{"formula": "rock-salt SrSe", "sg": "Fm3̄m", "case": "biaxially strained by -3.6% in the (001) plane", "xc": "hybrid DFT (HSE06)", "computed band gap [eV]": 2.93, "experiment": "unstrained SrSe (Fm-3m): band gap 3.81 eV (single crystal, optical spectra)"}
{"formula": "wurtzite CdTe", "sg": "P6₃mc", "case": "+0.5% strain applied along the [0001] axis", "xc": "SCAN", "computed smallest direct gap [eV]": 0.989, "experiment": "CdTe (P63mc): band gap 1.47 eV (film, UV-Vis absorption)"}
{"formula": "NaCuHgSnSe₄", "sg": "I4̄", "case": "biaxially strained by +2.4% in the (110) plane", "xc": "SCAN0", "computed smallest direct gap [eV]": 1.314}
{"formula": "MgNi2Sb", "sg": "Fm-3m", "xc": "SevenNet-0 (machine-learned potential)", "volume [Å³/atom]": 14.6, "experiment": "volume 13.84 Å³/atom (diffraction)"}
{"formula": "Nb₁₀PbSi", "sg": "C2/m", "xc": "HSE12s", "density of states within about 0.4 eV of the Fermi level [states/eV per atom]": 0.635}
{"formula": "Cs₂AgInCl₆ double perovskite", "xc": "hybrid DFT (HSE06)", "computed smallest direct gap [eV]": 2.424}
{"formula": "GaSbTa₂O₈", "sg": "P2", "xc": "DFT (r2SCAN)", "remark": "doubtful: the cell and its end members may not have kept one structure", "energy of mixing from SbTaO4 and GaTaO4 in the Pnc2 structure [meV/atom]": 39.52}
{"formula": "MgPd2Zn3", "sg": "P6/mmm", "xc": "r2SCAN+SOC", "density of states within about 0.2 eV of the Fermi level [states/eV per atom]": 0.304}
{"formula": "ZrIrNiSi₂", "sg": "I4̄m2", "case": "with the lattice vectors of ZrCoNiSi₂", "xc": "DFT (r2SCAN)", "density of states within about 0.2 eV of the Fermi level [states/eV per atom]": 0.514}
{"formula": "TiGe", "sg": "Cmcm", "xc": "MACE-MPA-0 (machine-learned potential)", "volume [Å³/atom]": 16.0}
{"formula": "Cs6AgAu3I2", "sg": "I4mm", "xc": "AM05", "volume [Å³/atom]": 42.4}
{"formula": "W₂CrMo₃", "sg": "Amm2", "xc": "revTPSS", "remark": "doubtful: it includes the strain energy of another functional's geometry", "formation energy [eV/atom]": 0.06}
{"formula": "AgCuZnSiSe₄", "sg": "I4̄", "xc": "DFT (r2SCAN)", "remark": "without LO-TO splitting", "highest zone-center phonon [cm-1]": 399}
{"formula": "Ba₂Ag₆AlGa₃", "sg": "P6̄m2", "xc": "DFT (r2SCAN)", "formation energy [eV/atom]": -0.20}
{"formula": "Mg₃BN₃", "sg": "P6₃/mmc", "case": "at 4 GPa", "xc": "DFT (PBEsol)", "remark": "without LO-TO splitting", "highest zone-center phonon [cm-1]": 1838}
{"formula": "ZnAlNO", "sg": "Pmc2₁", "xc": "DFT (PBEsol)", "volume [Å³/atom]": 11.1}
{"formula": "Au2TeSe", "sg": "Cmc21", "xc": "DFT (PBEsol)", "formation energy [eV/atom]": 0.06}
{"formula": "KRbLaBiSe₄", "sg": "P2/m", "xc": "DFT (r2SCAN)", "volume [Å³/atom]": 32.6}
{"formula": "Sr₂Au₂NiO₂Se₂", "sg": "I4/mmm", "case": "with the lattice vectors of Sr₂Ag₂NiO₂Se₂", "xc": "DFT (r2SCAN)", "density of states within about 0.2 eV of the Fermi level [states/eV per atom]": 0.152, "spin polarisation near the Fermi level [%]": -61.44, "largest spin moment on one atom [μB]": 1.462}
{"formula": "A15 V3Ir", "sg": "Pm-3n", "case": "+2.4% biaxial strain in the (111) plane", "xc": "hybrid DFT (HSE06)", "remark": "without LO-TO splitting", "highest zone-center phonon [cm-1]": 310}
{"formula": "MoP₂", "sg": "Cmc2₁", "case": "-1.5% strain applied along the [100] axis", "xc": "PET-OMat-S (machine-learned potential)", "lowest optical phonon at the zone centre (negative if imaginary) [cm⁻¹]": 179.8}
{"formula": "LaIrAl₃", "sg": "I4mm", "case": "with the lattice vectors of LaIrGa₃", "xc": "hybrid DFT (HSE06)", "computed band gap [eV]": 0.00}
{"formula": "Ra2SrHf2O7", "sg": "I4/mmm", "xc": "PET-MAD-S 1.6 (machine-learned potential)", "elastic constant C44 [GPa]": 46.60, "Poisson's ratio (Hill average)": 0.269, "longitudinal speed of sound in a polycrystal [km/s]": 4.899, "transverse speed of sound in a polycrystal [km/s]": 2.754, "elastic Debye temperature [K]": 361.1}
{"formula": "V2O", "sg": "P-3m1", "xc": "DFT (PBEsol)", "volume [Å³/atom]": 10.2}